DFT results

Compound & Space group & Case & Functional & Remark & Mean atomic volume [Å³/atom] & lab value \\
\hline
NpRb$_{4}$O$_{6}$ & R$\bar{3}$c & - & DFT (r2SCAN) & - & 20.8 & - \\
AgCuCoF6 & P-31c & - & r2SCAN+U & - & 12.9 & - \\
Mn$_{3}$CoMgO$_{8}$ & Cm & - & r2SCAN+U & - & 10.8 & - \\
TiNiSb & F-43m & - & revTPSS & - & 16.9 & volume 16.92 Å³/atom (diffraction) \\
RuLa$_{2}$Ba & Pmmn & - & DFT (r2SCAN) & - & 38.7 & - \\
CaNi$_{2}$O$_{10}$P$_{2}$ & Fddd & - & r2SCAN+U & - & 10.9 & - \\
VMnSe$_{3}$ & P2$_{1}$/m & - & DFT (r2SCAN) & - & 20.6 & - \\
chalcostibite copper antimony disulfide & - & - & revTPSS & - & 20.4 & volume 20.69 Å³/atom (diffraction) \\
zirconium trichloride & P6$_{3}$/mcm & - & r2SCAN+D3 & - & 26.5 & ZrCl3 (C2/m): volume 40.84 Å³/atom (diffraction) \\
Ba4RhCl3 & P2/c & - & r2SCAN+rVV10 & - & 33.8 & - \\
Al$_{2}$Y$_{3}$Ge$_{2}$ & Immm & - & DFT (r2SCAN) & - & 22.6 & - \\
Re$_{2}$Cd$_{2}$O$_{7}$ & Fd$\bar{3}$m & - & vdW-DF3-opt2 & - & 12.3 & volume 12.13 Å³/atom (diffraction) \\
Co2VGa & Fm-3m & - & AM05 & - & 11.3 & volume 12.08 Å³/atom (diffraction) \\
Ca5Al2N4 & Cmce & - & DFT (r2SCAN) & - & 17.7 & - \\
Pd$_{7}$Ni & Fm$\bar{3}$m & - & DFT (r2SCAN) & - & 14.6 & - \\
Ba$_{6}$TeS$_{4}$ & Cmcm & - & r2SCAN+rVV10 & - & 35.9 & - \\
BaRuB & P4/nmm & - & r2SCAN+rVV10 & - & 25.2 & - \\
GaSr$_{2}$ & Cmcm & - & DFT (r2SCAN) & - & 39.6 & - \\
Na4Pu3TiS8 & C2/m & - & DFT (r2SCAN) & - & 22.6 & - \\
Ba$_{3}$NaN & P6$_{3}$/mmc & - & r2SCAN+rVV10 & - & 42.7 & - \\
Bi$_{7}$O$_{20}$P$_{4}$ & P$\bar{1}$ & - & DFT (r2SCAN) & - & 13.8 & - \\
NiNaRb$_{2}$F$_{6}$ & I4/mmm & - & r2SCAN+U & - & 14.5 & - \\
AlMn$_{6}$Ge & P4/mmm & - & DFT (r2SCAN) & - & 13.1 & - \\
CrV2O6 & P-1 & - & r2SCAN+U & - & 12.5 & - \\
GaCs$_{9}$O$_{4}$ & I4/mcm & - & r2SCAN+rVV10 & - & 53.2 & - \\
Ge$_{0.938}$Pd$_{0.062}$S & Pnma & randomly substituted solid solution & r2SCAN+rVV10 & The cell didn't keep the structure that is given, since its layers have bonded to each other (one Pd-S contact between them has closed from 3.23 to 2.46 Å), so its values are those of a distorted form & 20.7 & - \\
Cd$_{2}$SrSb$_{2}$ & P$\bar{3}$m1 & - & revTPSS & - & 30.1 & volume 30.04 Å³/atom (diffraction) \\
Ba12P5N2 & C2/m & - & r2SCAN+rVV10 & - & 36.6 & - \\
In$_{3}$Pd$_{4}$Ti$_{2}$ & C2/m & - & DFT (r2SCAN) & - & 17.3 & - \\
Pu$_{3}$CsO$_{9}$ & Cmmm & - & DFT (r2SCAN) & - & 17.5 & - \\
Au$_{3}$Cs$_{8}$Br$_{4}$ & C2/m & - & r2SCAN+rVV10 & - & 49.9 & - \\
Ba2RhZn & P63/mmc & - & r2SCAN+rVV10 & - & 35.4 & - \\